Computed values

| formula | space group | system | theory | remark | result | lab value |
|---|---|---|---|---|---|---|
| Na5NpO6 | C2/m | - | DFT-HSE06 | - | theoretical largest eigenvalue gap in the neighborhood of the Fermi level 3.303 eV; theoretical occupied-unoccupied gap 3.303 eV | - |
| Hf$_4$SnSe$_9$Te | Cm | neutral Se monovacancy (site 9 of 9), calculated in a cell of 30 atoms | r2SCANh | doubtful | theoretical largest eigenvalue gap in the neighborhood of the Fermi level 0.240 eV; theoretical occupied-unoccupied gap 0.240 eV | - |
| VMoF$_6$ | R$\bar{3}$ | - | DFT-HSE06 | - | theoretical largest eigenvalue gap in the neighborhood of the Fermi level 2.507 eV; theoretical occupied-unoccupied gap 2.507 eV; largest on-site spin moment 2.003 μ_B | - |
| NaMnO$_4$ | P2$_1$/c | - | B3LYP | - | theoretical largest eigenvalue gap in the neighborhood of the Fermi level 3.519 eV; theoretical occupied-unoccupied gap 3.519 eV | - |
| Cs$_2$LiMnH$_6$ | P$\bar{3}$m1 | O replacing H, 5.56% O-doped | DFT-HSE06 | doubtful | theoretical largest eigenvalue gap in the neighborhood of the Fermi level 2.060 eV | - |
| Bi2Si3O9 | P63/m | Co substituting for Bi, 1 in 4 | DFT-HSE06 | doubtful | theoretical largest eigenvalue gap in the neighborhood of the Fermi level 2.535 eV | - |
| monazite-type BiPO$_4$ | P2$_1$/c | Si replacing P, substituted fraction x = 1/4 | DFT-HSE06 | - | theoretical largest eigenvalue gap in the neighborhood of the Fermi level 4.128 eV; theoretical occupied-unoccupied gap 0.896 eV; total magnetic moment per cell 1 μ_B; largest on-site spin moment 0.483 μ_B | undoped BiPO4 (P21/c): band gap = 4.49 eV (powder, diffuse reflectance) |
| SnPt3Se8 | P2/m | - | HSE06+D3(BJ) | - | theoretical largest eigenvalue gap in the neighborhood of the Fermi level 0.399 eV; theoretical occupied-unoccupied gap 0.399 eV | - |
| Ag$_2$In$_2$SSe$_3$ | C2 | O replacing S, substituted fraction x = 1/4 | DFT-HSE06 | - | theoretical largest eigenvalue gap in the neighborhood of the Fermi level 1.012 eV; theoretical occupied-unoccupied gap 1.012 eV | - |
| Mg$_4$Zn$_4$S$_5$Se$_3$ | P3m1 | - | DD-r2SCANH | - | theoretical largest eigenvalue gap in the neighborhood of the Fermi level 3.545 eV; theoretical occupied-unoccupied gap 3.545 eV | - |
| La$_2$Sn$_2$O$_7$ | Fd$\bar{3}$m | Ti replacing La, substituted fraction x = 1/8 | DFT-HSE06 | - | theoretical largest eigenvalue gap in the neighborhood of the Fermi level 2.312 eV; theoretical occupied-unoccupied gap 2.053 eV; total magnetic moment per cell 1 μ_B; largest on-site spin moment 0.752 μ_B | undoped La2Sn2O7 (cubic, Fd-3m): optical gap = 3.93 eV (hydrothermal powder, 13 nm crystallites, from absorption edge, UV-vis diffuse reflectance) |
| spinel Ni$_2$GeO$_4$ | - | - | SOGGA11-X | - | theoretical largest eigenvalue gap in the neighborhood of the Fermi level 6.232 eV; theoretical occupied-unoccupied gap 6.232 eV; largest on-site spin moment 1.749 μ_B | ordered moment = 2.2 μB (spinel, for Ni, neutron diffraction) |
| Ba$_3$NiGe$_2$O$_8$ | P$\bar{3}$m1 | - | DFT-HSE06 | doubtful | theoretical largest eigenvalue gap in the neighborhood of the Fermi level 5.025 eV | - |
| Ge6SSe4Te | P1 | neutral Ge vacancy (site 4 of 6), 24-atom cell | DFT-r2SCAN | - | theoretical largest eigenvalue gap in the neighborhood of the Fermi level 0.373 eV; theoretical occupied-unoccupied gap 0.000 eV | - |
| Sn$_2$ZrF$_8$ | C2/m | Au replacing Sn, substituted fraction x = 1/6 | DFT-HSE06 | - | theoretical largest eigenvalue gap in the neighborhood of the Fermi level 3.249 eV; theoretical occupied-unoccupied gap 0.341 eV; total magnetic moment per cell 1 μ_B; largest on-site spin moment 0.491 μ_B | - |
| CdHg$_2$Zn$_3$Te$_6$ | Cm | neutral Hg monovacancy (site 2 of 2), calculated in a cell of 36 atoms | DFT-HSE06 | - | theoretical largest eigenvalue gap in the neighborhood of the Fermi level 1.190 eV; theoretical occupied-unoccupied gap 0.000 eV | - |